DFT results

compound  symmetry  case  functional  remark  result  experiment
HfZrCu2  P4mm  -  MS-B86bl  -  calculated electronic band gap 0.00 eV  -
L10 PtFe  -  +2% uniaxial deformation along [100]  HSE12s  -  mean atomic volume 14.9 Å³/atom  unstrained PtFe (P4/mmm): volume = 13.80 Å³/atom (diffraction)
Si2CGe  #42  uniaxial strain ∥ [001]: -2.4%, transverse dimensions constant  r2SCAN  -  average nearest-neighbour interatomic distance 1.944 angstrom; distance from silicon to the closest atom in its first coordination shell 1.913 angstrom; longest Si bond length in the first coordination shell 1.913 angstrom  -
GaScN2  #99  -  PET-OMat-S (machine-learned potential)  -  mean atomic volume 10.8 Å³/atom  -
Cr3V2  #139  (110)-plane biaxial strain: +0.5%  r2SCAN  -  mean atomic volume 12.0 Å³/atom  -
Ga4Sb3As  #160  -  PET-OMAD-S (machine-learned potential)  -  κl,avg (300 K) 15.96 W/(m K); κL (⊥ c, 300 K) 16.99 W/(m K); lattice thermal conductivity (κxx + κyy + κzz)/3 at 300 K with one isotope per element 16.23 W/(m K)  GaAs0.25Sb0.75 (alloy, F-43m): thermal conductivity = 0.058 W/(cm K) (ceramic, 300 K, total, hot pressed)
Zr4SeS  #187  -  HSE03  -  calculated electronic band gap 0.00 eV  -
AlInPAs  #26  cell parameters taken from InAlPSb  r2SCAN  -  calculated minimum direct band gap 0.843 eV  -
CrP4  #71  -  r2SCAN  doubtful: it relaxed to a cell whose proportions differ from the given one's by over 8%  electronic DOS in a window of about ±0.4 eV centered on the Fermi energy 0.302 states/eV per atom; spin polarisation near the Fermi level 14.82 %; highest Gamma-point phonon wavenumber of the calculated cell 492.6 cm⁻¹; largest single-site spin moment (m_max) 2.300 μB  -
Sn2SiC  P3m1  +2% uniaxial strain along [0001], other dimensions held  LDA  -  electronic DOS in a window of about ±0.2 eV centered on the Fermi energy 0.206 states/eV per atom  -
AlB2-type WB2  #191  -  HSE06  -  mean atomic volume 8.7 Å³/atom  volume = 8.03 Å³/atom (diffraction)
WYbO4  #65  -  PET-OMat-S (machine-learned potential)  without LO-TO splitting  highest Γ-point phonon frequency 785 cm⁻¹  -